First-principles data

## NbBiO4 (space group P2/c)
revTPSS results
calculated direct gap E_g,dir: 2.224 eV
experiment: NbBiO4 (P-1): band gap = 3.36 eV (powder, diffuse reflectance)

## SnBeLi2Se4 (space group I-4), pressurized to 1 GPa
DD-r²SCANH results
calculated direct gap E_g,dir: 3.319 eV

## WIn6O12 (space group R-3)
evGW0@PBEsol results
calculated direct gap E_g,dir: 3.373 eV

## AgYSeTe (space group R-3m)
HSE results
calculated direct gap E_g,dir: 2.650 eV